Relaxed structures from a DFT study of F on Te's site in CdTe (F-43m)

They can include metastable forms and reference structures, such as a clean host or a free molecule. Learned potentials proposed many of the starting structures, and made any amorphous part.

A periodic cell (Cd27FTe26, charge +1), relaxed in r2SCAN+rVV10 with forces of up to 0.12 eV/Å left:
54
Lattice="9.7754 0 -9.7754 0 9.7754 -9.7754 9.7754 9.7754 0" pbc="T T T"
Cd 16.293 16.315 -19.523
F 11.776 10.982 -18.326
Te 14.595 14.562 -17.965
Te 18.025 17.989 -17.961
Cd 16.278 13.038 -16.292
Cd 19.548 16.297 -16.297
Te 11.433 8.203 -14.76
Te 14.595 11.355 -14.756
Te 17.935 14.636 -14.683
Te 14.709 17.879 -14.731
Te 8.092 11.377 -14.613
Te 11.446 14.719 -14.591
Cd 16.312 16.282 -13.057
Cd 9.772 3.26 -13.027
Cd 13.011 6.534 -13.029
Cd 9.834 9.78 -13.044
Cd 16.292 9.794 -13.023
Cd 13.051 12.978 -13.037
Te 8.203 8.103 -11.451
Te 14.657 8.142 -11.4
Te 4.876 11.306 -11.403
Te 11.403 11.402 -11.394
Te 14.708 14.6 -11.445
Te 8.132 14.664 -11.387
Te 11.491 17.925 -11.394
Te 11.438 4.788 -11.345
Te 18.022 11.355 -11.336
Cd 9.832 6.516 -9.789
Cd 6.612 9.748 -9.808
Cd 13.03 9.777 -9.772
Cd 9.77 13.04 -9.766
Cd 16.301 12.971 -9.79
Cd 13.061 16.198 -9.812
Cd 0.272 9.857 -9.697
Cd 3.207 12.802 -9.733
Te 8.077 4.941 -8.191
Te 4.87 8.147 -8.244
Te 11.401 8.143 -8.144
Te 8.142 11.398 -8.146
Te 14.649 11.401 -8.146
Te 11.403 14.652 -8.148
Cd 3.203 9.825 -6.752
Cd 13.048 6.512 -6.573
Cd 16.308 9.779 -6.58
Cd 3.25 3.267 -6.51
Cd 6.446 6.588 -6.505
Cd 9.775 9.79 -6.518
Cd 9.367 3.691 -6.107
Te 4.868 4.891 -4.878
Te 8.136 8.153 -4.886
Te 11.403 11.396 -4.89
Cd 13.065 9.74 -3.356
Cd 6.452 3.277 -3.194
Cd 9.752 6.591 -3.188

A periodic cell (Cd64FTe63, charge -1), relaxed in r2SCAN+rVV10:
128
Lattice="-13.0339 0 13.0339 0 13.0339 13.0339 -13.0339 13.0339 0" pbc="T T T"
Cd -12.895 12.903 0.082
Cd -9.865 12.906 3.112
Cd -6.5 3.236 3.262
Cd -3.228 6.474 3.268
Cd -6.509 9.738 3.255
Cd -16.209 13.118 3.31
Te -14.439 14.829 4.662
Te -4.87 4.852 4.902
Te -8.139 8.113 4.902
Te -11.444 11.382 4.879
Cd -13.087 13.117 6.431
Cd -16.208 16.203 6.431
Cd -9.772 3.235 6.539
Cd -13.032 6.487 6.544
Cd -6.513 6.469 6.537
Cd -0.012 6.475 6.484
Cd -16.283 9.786 6.509
Cd -9.791 9.764 6.505
Cd -3.277 9.793 6.524
Cd -19.522 13.029 6.542
Te -4.894 8.136 8.144
Te -14.649 11.446 8.102
Te -8.148 11.408 8.117
Te -11.4 14.663 8.109
Te -14.679 17.886 8.127
Te -8.141 4.847 8.181
Te -11.39 8.116 8.161
Te -17.941 14.709 8.165
Cd -13.025 9.798 9.733
Cd -16.318 13.03 9.744
Cd -16.273 6.526 9.778
Cd -9.791 6.455 9.827
Cd -6.516 9.79 9.765
Cd -9.778 13.04 9.75
Cd -13.037 16.27 9.754
Cd -16.321 19.506 9.762
Cd -13.042 22.775 9.756
Cd -12.982 3.293 9.852
Cd -22.741 13.105 9.857
Cd -19.69 16.191 9.91
Te -8.137 8.144 11.392
Te -14.668 8.193 11.386
Te -17.955 11.435 11.403
Te -11.391 11.401 11.394
Te -4.864 11.41 11.396
Te -14.675 14.646 11.388
Te -8.131 14.653 11.391
Te -17.958 17.881 11.396
Te -11.403 17.899 11.388
Te -14.684 21.15 11.391
Te -11.332 4.819 11.522
Te -21.451 14.808 11.673
Cd -13.055 6.5 12.978
Cd -9.782 9.748 13.04
Cd -16.325 9.793 13.033
Cd -13.038 13.026 13.018
Cd -6.493 13.038 13.036
Cd -19.633 13.107 12.959
Cd -16.316 16.27 13.025
Cd -9.769 16.278 13.024
Cd -19.608 19.488 13.043
Cd -13.045 19.527 13.017
Cd -16.294 22.798 13.04
Cd -9.751 22.751 13.003
Cd -16.209 3.282 13.072
Cd -23.534 15.992 13.756
F -24.255 13.44 14.471
Te -21.136 11.341 14.609
Te -21.3 17.854 14.59
Te -17.94 21.15 14.646
Te -14.588 4.875 14.708
Te -17.901 8.111 14.667
Te -11.399 8.109 14.661
Te -14.662 11.398 14.663
Te -8.134 11.4 14.651
Te -11.403 14.649 14.662
Te -17.957 14.655 14.655
Te -4.854 14.663 14.66
Te -14.674 17.897 14.654
Te -8.132 17.898 14.662
Te -11.402 21.146 14.652
Te -14.665 24.417 14.697
Cd -25.496 16.135 15.721
Cd -19.625 16.329 16.236
Cd -13.021 9.749 16.28
Cd -16.308 13.039 16.273
Cd -9.761 13.026 16.295
Cd -13.04 16.281 16.295
Cd -22.75 19.54 16.318
Cd -16.322 19.523 16.286
Cd -9.77 19.527 16.293
Cd -13.052 22.749 16.299
Cd -19.509 22.833 16.285
Te -21.301 14.623 17.786
Te -24.482 17.913 17.846
Te -14.678 8.157 17.935
Te -17.94 11.406 17.909
Te -11.403 11.4 17.921
Te -14.669 14.648 17.927
Te -8.132 14.645 17.936
Te -17.95 17.884 17.914
Te -11.399 17.897 17.931
Te -14.681 21.128 17.938
Te -21.157 21.229 17.936
Te -17.875 24.479 17.91
Cd -19.618 13.068 19.47
Cd -22.848 16.318 19.468
Cd -19.547 19.562 19.538
Cd -13.017 13.04 19.564
Cd -16.306 16.281 19.562
Cd -22.811 22.828 19.585
Te -21.168 17.881 21.136
Te -14.66 11.407 21.187
Te -17.92 14.607 21.17
Te -11.399 14.654 21.217
Te -14.656 17.881 21.21
Te -24.445 21.146 21.159
Te -17.908 21.182 21.174
Te -21.18 24.47 21.215
Cd -19.527 16.28 22.786
Cd -22.8 19.514 22.769
Cd -19.547 22.806 22.804
Cd -16.218 13.07 22.866
Te -17.876 17.88 24.429
Te -21.151 21.118 24.41
Te -24.391 24.371 24.386
Te -14.534 14.619 24.555
Cd -19.514 19.511 26.058

A periodic cell (Cd27FTe26, charge -1), relaxed in r2SCAN+rVV10 with forces of up to 0.14 eV/Å left:
54
Lattice="9.7754 0 -9.7754 0 9.7754 -9.7754 9.7754 9.7754 0" pbc="T T T"
Cd 10.024 10.531 -18.792
F 12.49 11.12 -18.15
Te 14.625 14.647 -17.878
Te 17.918 18.029 -17.95
Cd 9.828 12.476 -16.844
Cd 19.478 16.366 -16.324
Cd 16.304 13.055 -16.25
Cd 12.856 16.176 -16.226
Cd 16.2 19.487 -16.24
Te 11.084 14.475 -14.851
Te 11.403 8.241 -14.766
Te 8.066 11.416 -14.706
Te 14.621 11.435 -14.652
Te 17.942 14.676 -14.624
Te 14.515 17.838 -14.641
Cd 9.712 9.811 -13.093
Cd 12.858 13.115 -13.149
Cd 12.931 6.553 -13.026
Cd 16.289 9.814 -12.981
Cd 9.851 16.332 -12.987
Cd 16.228 16.288 -13.028
Cd 12.913 19.481 -12.951
Cd 9.733 3.234 -12.949
Te 14.526 14.657 -11.456
Te 8.17 8.081 -11.433
Te 14.61 8.14 -11.405
Te 4.888 11.335 -11.429
Te 11.352 11.397 -11.422
Te 8.11 14.688 -11.393
Te 11.441 4.79 -11.308
Te 17.954 11.349 -11.298
Te 11.193 18.124 -11.202
Cd 12.91 16.373 -9.86
Cd 6.548 9.733 -9.796
Cd 12.999 9.803 -9.764
Cd 9.744 13.052 -9.773
Cd 16.245 13.076 -9.847
Cd 9.743 6.442 -9.732
Cd 16.28 6.571 -9.73
Cd 3.322 12.883 -9.679
Te 4.891 8.082 -8.198
Te 8.087 4.832 -8.116
Te 11.368 8.123 -8.146
Te 8.12 11.389 -8.137
Te 14.639 11.411 -8.141
Te 11.364 14.687 -8.144
Cd 3.347 9.849 -6.659
Cd 6.506 6.513 -6.487
Cd 9.76 9.777 -6.492
Cd 12.997 13.05 -6.524
Te 4.819 4.902 -4.86
Te 11.384 11.405 -4.86
Te 8.126 8.145 -4.849
Cd 6.489 3.276 -3.251

A periodic cell (Cd27FTe26, atomic moments summing to 0.4 μB), relaxed in r2SCAN+rVV10 with forces of up to 0.14 eV/Å left:
54
Lattice="9.7754 0 -9.7754 0 9.7754 -9.7754 9.7754 9.7754 0" pbc="T T T"
Cd 9.964 9.857 -19.416
Cd 12.713 12.77 -19.233
F 11.6 10.853 -18.147
Te 14.578 14.595 -17.96
Te 17.966 17.967 -17.915
Cd 12.875 9.875 -16.497
Cd 9.93 13 -16.439
Cd 9.767 6.519 -16.273
Cd 16.254 13.059 -16.296
Cd 13.059 16.302 -16.297
Te 11.404 8.196 -14.706
Te 14.581 11.372 -14.743
Te 8.193 11.482 -14.709
Te 17.915 14.64 -14.658
Te 11.4 14.679 -14.674
Te 14.684 17.939 -14.675
Cd 9.768 9.824 -13.058
Cd 13.035 13.049 -13.061
Cd 9.789 3.291 -12.995
Cd 6.523 6.534 -13.04
Cd 13.01 6.538 -13.012
Cd 3.306 9.805 -13.027
Cd 16.284 9.813 -13.028
Cd 6.484 13.032 -12.995
Te 8.155 8.165 -11.427
Te 14.652 8.166 -11.392
Te 11.398 11.425 -11.409
Te 14.686 14.637 -11.42
Te 8.134 14.676 -11.394
Te 11.441 17.941 -11.385
Te 11.437 4.83 -11.316
Te 17.995 11.381 -11.333
Te 4.792 11.464 -11.302
Cd 6.552 3.273 -9.761
Cd 9.78 6.538 -9.789
Cd 6.517 9.806 -9.815
Cd 13.014 9.809 -9.762
Cd 9.764 13.054 -9.765
Cd 13.057 16.268 -9.789
Cd 16.278 6.535 -9.75
Te 4.86 8.179 -8.176
Te 8.162 4.905 -8.131
Te 11.4 8.152 -8.136
Te 8.129 11.412 -8.147
Te 14.663 11.421 -8.144
Te 11.404 14.664 -8.142
Cd 6.543 0.051 -6.506
Cd 3.259 3.277 -6.5
Cd 6.488 6.565 -6.508
Cd 9.781 9.817 -6.518
Te 4.878 4.903 -4.87
Te 8.142 8.174 -4.886
Te 11.408 11.41 -4.867
Cd 9.766 6.561 -3.236

A periodic cell (Cd27FTe26, charge +1), relaxed in HSE06:
54
Lattice="9.7754 0 -9.7754 0 9.7754 -9.7754 9.7754 9.7754 0" pbc="T T T"
F 11.443 10.534 -17.969
Te 14.712 14.729 -17.854
Te 17.961 17.943 -17.855
Cd 19.513 16.224 -16.251
Te 14.556 11.276 -14.787
Te 11.344 8.164 -14.705
Te 8.125 11.399 -14.64
Te 17.899 14.574 -14.636
Te 11.47 14.708 -14.617
Te 14.692 17.931 -14.639
Cd 13.031 6.617 -13.074
Cd 13.069 12.946 -13.071
Cd 9.795 9.799 -13.006
Cd 16.293 9.808 -13.04
Cd 16.299 16.259 -13.037
Te 11.344 4.949 -11.463
Te 8.129 8.149 -11.433
Te 14.659 8.178 -11.396
Te 4.875 11.384 -11.391
Te 11.387 11.43 -11.395
Te 14.707 14.561 -11.445
Te 8.129 14.696 -11.402
Te 11.476 17.905 -11.387
Te 18.041 11.279 -11.304
Cd 9.787 6.608 -9.769
Cd 16.334 6.613 -9.76
Cd 6.559 9.787 -9.76
Cd 13.033 9.828 -9.776
Cd 16.334 12.943 -9.807
Cd 9.764 13.085 -9.771
Cd 13.086 16.2 -9.826
Cd 0.192 9.705 -9.616
Te 8.101 4.93 -8.217
Te 4.873 8.128 -8.22
Te 8.15 11.422 -8.151
Te 11.4 8.197 -8.144
Te 14.65 11.428 -8.135
Te 11.406 14.674 -8.145
Cd 3.096 9.703 -6.72
Cd 3.262 3.311 -6.501
Cd 6.485 6.577 -6.519
Cd 13.025 6.618 -6.516
Cd 9.762 9.816 -6.504
Cd 16.264 9.805 -6.531
Cd 6.484 12.966 -6.485
Cd 9.432 3.666 -6.176
Te 4.891 4.922 -4.868
Te 8.146 8.156 -4.892
Te 11.413 11.417 -4.896
Cd 13.019 9.791 -3.289
Cd 6.497 3.279 -3.23
Cd 9.775 6.579 -3.222
Cd 9.754 12.959 -3.225
Cd 3.581 3.674 -0.32

A periodic cell (Cd27FTe26, net moment 1 μB), relaxed in HSE06 with forces of up to 0.15 eV/Å left:
54
Lattice="9.7754 0 -9.7754 0 9.7754 -9.7754 9.7754 9.7754 0" pbc="T T T"
Cd 9.907 9.848 -19.36
Cd 12.912 13.026 -19.421
Te 14.659 14.683 -17.92
Te 17.939 17.94 -17.887
F 11.177 10.852 -17.722
Cd 10.08 12.777 -16.598
Cd 12.83 9.866 -16.445
Cd 6.52 9.803 -16.251
Cd 16.269 13.046 -16.292
Cd 13.03 16.306 -16.272
Cd 19.536 16.27 -16.27
Te 8.239 11.454 -14.755
Te 11.374 8.173 -14.686
Te 14.586 11.376 -14.743
Te 11.376 14.603 -14.745
Te 17.906 14.64 -14.643
Te 14.656 17.938 -14.644
Cd 13.046 6.562 -13.061
Cd 13.028 13.059 -13.07
Cd 9.787 3.271 -13.003
Cd 6.513 6.534 -13.027
Cd 9.74 9.805 -13.035
Cd 16.298 9.81 -13.041
Te 11.41 4.91 -11.398
Te 8.127 8.166 -11.398
Te 14.666 8.173 -11.409
Te 11.403 11.412 -11.419
Te 4.849 11.475 -11.365
Te 14.667 14.642 -11.409
Te 8.156 14.676 -11.416
Te 11.411 17.965 -11.361
Te 17.994 11.38 -11.33
Cd 6.553 3.288 -9.762
Cd 3.275 6.518 -9.782
Cd 9.763 6.539 -9.772
Cd 16.315 6.559 -9.785
Cd 6.496 9.822 -9.785
Cd 13.034 9.814 -9.77
Cd 9.785 13.054 -9.785
Te 11.411 8.156 -8.15
Te 8.143 11.423 -8.153
Te 8.233 4.832 -8.12
Te 4.845 8.196 -8.15
Te 14.68 11.413 -8.142
Te 11.408 14.666 -8.144
Cd 3.274 3.277 -6.517
Cd 6.537 6.535 -6.538
Cd 9.79 9.81 -6.532
Te 4.902 4.902 -4.899
Te 8.158 8.167 -4.899
Te 11.411 11.422 -4.885
Cd 6.555 3.262 -3.294
Cd 9.796 6.534 -3.272
Cd 3.271 0.046 -3.234

A periodic cell (Cd27FTe26, charge -1), relaxed in HSE06 with forces of up to 0.13 eV/Å left:
54
Lattice="9.7754 0 -9.7754 0 9.7754 -9.7754 9.7754 9.7754 0" pbc="T T T"
Cd 12.364 12.862 -18.871
F 11.425 10.216 -17.977
Te 14.578 14.663 -17.973
Te 17.884 17.901 -17.892
Cd 10.366 12.909 -16.871
Cd 16.227 13.108 -16.329
Cd 19.522 16.281 -16.269
Cd 13.105 16.358 -16.261
Te 14.568 11.375 -14.78
Te 8.336 11.599 -14.845
Te 11.392 14.693 -14.746
Te 11.367 8.133 -14.64
Te 17.896 14.64 -14.633
Te 14.705 18.036 -14.643
Cd 9.741 9.904 -13.106
Cd 16.292 9.874 -13.051
Cd 13.027 13.106 -13.117
Cd 9.818 3.329 -12.958
Cd 13.035 6.519 -13
Cd 6.539 6.594 -13.035
Cd 3.338 9.911 -12.966
Cd 6.52 12.974 -13.038
Te 11.459 17.909 -11.464
Te 14.671 8.203 -11.421
Te 8.141 8.264 -11.433
Te 11.425 11.456 -11.434
Te 14.715 14.645 -11.448
Te 8.141 14.68 -11.433
Te 11.455 4.892 -11.312
Te 18.023 11.369 -11.321
Te 4.72 11.611 -11.223
Cd 6.608 3.323 -9.756
Cd 16.252 6.516 -9.789
Cd 9.76 6.587 -9.82
Cd 13.035 9.836 -9.771
Cd 6.467 9.915 -9.84
Cd 9.784 13.081 -9.791
Cd 13.077 16.288 -9.825
Cd 0.1 9.639 -9.695
Te 4.93 8.146 -8.21
Te 14.693 11.452 -8.158
Te 11.417 14.697 -8.158
Te 8.234 4.916 -8.125
Te 11.424 8.185 -8.147
Te 8.142 11.458 -8.149
Cd 3.154 9.661 -6.64
Cd 6.598 0.126 -6.472
Cd 3.274 3.303 -6.518
Cd 6.554 6.539 -6.534
Cd 9.805 9.842 -6.535
Te 4.911 4.909 -4.884
Te 8.147 8.211 -4.903
Te 11.416 11.453 -4.872
Cd 9.777 6.535 -3.312

A periodic cell (Cd27FTe26, charge +1), relaxed in DD-RSH-CAM with forces of up to 0.16 eV/Å left:
54
Lattice="9.7754 0 -9.7754 0 9.7754 -9.7754 9.7754 9.7754 0" pbc="T T T"
F 11.436 10.547 -17.959
Te 14.711 14.728 -17.857
Te 17.967 17.945 -17.856
Cd 19.514 16.222 -16.252
Te 14.553 11.288 -14.783
Te 11.344 8.168 -14.71
Te 8.126 11.396 -14.643
Te 17.896 14.579 -14.637
Te 11.468 14.71 -14.617
Te 14.691 17.929 -14.641
Cd 13.03 6.611 -13.081
Cd 13.063 12.952 -13.069
Cd 9.796 9.797 -13.007
Cd 16.293 9.8 -13.04
Cd 16.298 16.262 -13.035
Te 11.349 4.948 -11.458
Te 8.13 8.152 -11.432
Te 14.656 8.173 -11.395
Te 4.879 11.383 -11.393
Te 11.391 11.429 -11.396
Te 14.701 14.564 -11.446
Te 8.13 14.692 -11.402
Te 11.475 17.911 -11.376
Te 18.036 11.288 -11.303
Cd 9.785 6.603 -9.768
Cd 16.34 6.609 -9.76
Cd 6.553 9.785 -9.759
Cd 13.034 9.825 -9.776
Cd 16.329 12.951 -9.804
Cd 9.767 13.084 -9.774
Cd 13.085 16.2 -9.825
Cd 0.202 9.723 -9.604
Te 8.103 4.93 -8.21
Te 4.86 8.137 -8.219
Te 8.151 11.424 -8.155
Te 11.401 8.194 -8.145
Te 14.652 11.429 -8.133
Te 11.406 14.674 -8.147
Cd 3.084 9.723 -6.726
Cd 3.263 3.311 -6.505
Cd 6.476 6.579 -6.524
Cd 13.025 6.611 -6.517
Cd 9.764 9.815 -6.507
Cd 16.265 9.8 -6.532
Cd 6.485 12.967 -6.49
Cd 9.456 3.641 -6.195
Te 4.893 4.914 -4.873
Te 8.151 8.151 -4.893
Te 11.417 11.419 -4.897
Cd 13.019 9.786 -3.286
Cd 6.5 3.273 -3.234
Cd 9.78 6.579 -3.214
Cd 9.756 12.964 -3.228
Cd 3.566 3.648 -0.301

A periodic cell (Cd27FTe26, net moment 1 μB), relaxed in DD-RSH-CAM:
54
Lattice="9.7754 0 -9.7754 0 9.7754 -9.7754 9.7754 9.7754 0" pbc="T T T"
Cd 9.915 9.858 -19.353
Cd 12.894 13.01 -19.403
Te 14.655 14.679 -17.927
Te 17.944 17.946 -17.89
F 11.175 10.847 -17.72
Cd 10.094 12.769 -16.612
Cd 12.822 9.876 -16.454
Cd 6.523 9.804 -16.25
Cd 16.266 13.045 -16.293
Cd 13.029 16.301 -16.272
Cd 19.536 16.271 -16.269
Te 8.248 11.463 -14.765
Te 11.378 8.18 -14.692
Te 14.582 11.371 -14.746
Te 11.366 14.598 -14.75
Te 17.906 14.638 -14.642
Te 14.654 17.939 -14.644
Cd 13.044 6.563 -13.062
Cd 6.557 13.034 -13.071
Cd 13.027 13.058 -13.074
Cd 9.788 3.271 -12.999
Cd 6.512 6.533 -13.027
Cd 9.739 9.806 -13.038
Cd 16.298 9.813 -13.041
Te 11.418 4.907 -11.394
Te 8.128 8.166 -11.397
Te 14.668 8.174 -11.41
Te 11.404 11.413 -11.421
Te 4.843 11.484 -11.359
Te 14.666 14.64 -11.409
Te 8.156 14.677 -11.418
Te 11.407 17.969 -11.357
Te 17.997 11.375 -11.326
Cd 6.557 3.287 -9.761
Cd 3.275 6.52 -9.782
Cd 9.764 6.534 -9.772
Cd 16.316 6.56 -9.783
Cd 6.492 9.823 -9.785
Cd 13.035 9.814 -9.771
Cd 9.785 13.054 -9.785
Te 11.412 8.155 -8.15
Te 8.142 11.423 -8.153
Te 8.238 4.827 -8.111
Te 4.841 8.201 -8.144
Te 14.682 11.414 -8.142
Te 11.408 14.667 -8.144
Cd 3.275 3.277 -6.517
Cd 6.537 6.535 -6.541
Cd 9.789 9.809 -6.532
Te 4.903 4.903 -4.898
Te 8.156 8.167 -4.898
Te 11.411 11.422 -4.884
Cd 9.799 6.534 -3.273
Cd 3.271 0.047 -3.231

A periodic cell (Cd27FTe26, charge -1), relaxed in DD-RSH-CAM with forces of up to 0.11 eV/Å left:
54
Lattice="9.7754 0 -9.7754 0 9.7754 -9.7754 9.7754 9.7754 0" pbc="T T T"
Cd 12.382 12.849 -18.892
F 11.436 10.193 -17.98
Te 14.574 14.664 -17.985
Te 17.894 17.912 -17.895
Cd 10.357 12.894 -16.865
Cd 16.218 13.102 -16.333
Cd 19.522 16.28 -16.265
Cd 13.099 16.352 -16.262
Cd 6.606 9.903 -16.246
Te 14.563 11.368 -14.783
Te 8.338 11.621 -14.847
Te 11.377 14.69 -14.75
Te 11.373 8.144 -14.646
Te 17.895 14.632 -14.634
Te 14.702 18.038 -14.648
Cd 9.738 9.905 -13.115
Cd 13.021 13.101 -13.125
Cd 9.82 3.327 -12.954
Cd 13.035 6.523 -13.003
Cd 6.536 6.589 -13.038
Cd 3.338 9.911 -12.961
Cd 16.298 9.881 -13.045
Cd 6.518 12.972 -13.036
Te 11.456 17.916 -11.459
Te 14.676 8.204 -11.423
Te 8.138 8.266 -11.436
Te 11.423 11.454 -11.437
Te 14.713 14.637 -11.45
Te 8.134 14.679 -11.434
Te 11.466 4.892 -11.311
Te 18.034 11.367 -11.309
Te 4.712 11.629 -11.217
Cd 6.612 3.323 -9.753
Cd 16.257 6.52 -9.786
Cd 9.756 6.583 -9.824
Cd 13.038 9.832 -9.772
Cd 6.457 9.914 -9.842
Cd 9.78 13.076 -9.792
Cd 13.08 16.287 -9.825
Cd 0.13 9.664 -9.67
Te 4.928 8.149 -8.203
Te 14.698 11.452 -8.157
Te 11.416 14.697 -8.158
Te 8.237 4.915 -8.112
Te 11.421 8.183 -8.149
Te 8.136 11.454 -8.149
Cd 3.134 9.684 -6.666
Cd 3.276 3.299 -6.517
Cd 6.553 6.537 -6.527
Cd 9.802 9.838 -6.532
Te 4.912 4.907 -4.878
Te 8.145 8.212 -4.895
Te 11.416 11.453 -4.869
Cd 9.776 6.534 -3.306

A periodic cell (Cd27FTe26, net moment 1 μB), relaxed in DD-RSH-CAM:
54
Lattice="9.7754 0 -9.7754 0 9.7754 -9.7754 9.7754 9.7754 0" pbc="T T T"
Cd 9.974 9.858 -19.411
Cd 12.714 12.769 -19.233
F 11.607 10.847 -18.152
Te 14.577 14.598 -17.96
Te 17.97 17.969 -17.92
Cd 12.872 9.876 -16.504
Cd 9.923 13.01 -16.432
Cd 9.768 6.52 -16.276
Cd 16.252 13.058 -16.299
Cd 13.054 16.301 -16.297
Te 11.407 8.201 -14.71
Te 14.58 11.371 -14.745
Te 8.192 11.484 -14.708
Te 17.917 14.64 -14.66
Te 11.399 14.679 -14.671
Te 14.682 17.939 -14.672
Cd 9.766 9.823 -13.059
Cd 13.033 13.045 -13.061
Cd 9.79 3.287 -12.994
Cd 6.524 6.533 -13.038
Cd 13.01 6.535 -13.014
Cd 3.301 9.804 -13.027
Cd 16.285 9.813 -13.028
Cd 6.48 13.034 -12.994
Te 8.154 8.166 -11.423
Te 14.653 8.167 -11.394
Te 11.398 11.423 -11.408
Te 14.684 14.638 -11.42
Te 8.133 14.677 -11.395
Te 11.436 17.946 -11.382
Te 11.439 4.827 -11.313
Te 18.001 11.375 -11.329
Te 4.786 11.463 -11.303
Cd 6.551 3.271 -9.763
Cd 9.779 6.534 -9.787
Cd 16.278 6.534 -9.752
Cd 6.513 9.806 -9.812
Cd 13.019 9.809 -9.762
Cd 9.765 13.054 -9.766
Cd 13.057 16.271 -9.79
Te 4.859 8.18 -8.173
Te 8.157 4.907 -8.133
Te 11.401 8.155 -8.139
Te 8.13 11.413 -8.147
Te 14.666 11.422 -8.14
Te 11.407 14.667 -8.143
Cd 6.545 0.047 -6.505
Cd 3.259 3.277 -6.501
Cd 6.489 6.563 -6.507
Cd 9.78 9.814 -6.516
Te 4.878 4.903 -4.872
Te 8.141 8.174 -4.883
Te 11.408 11.414 -4.869
Cd 9.768 6.56 -3.235
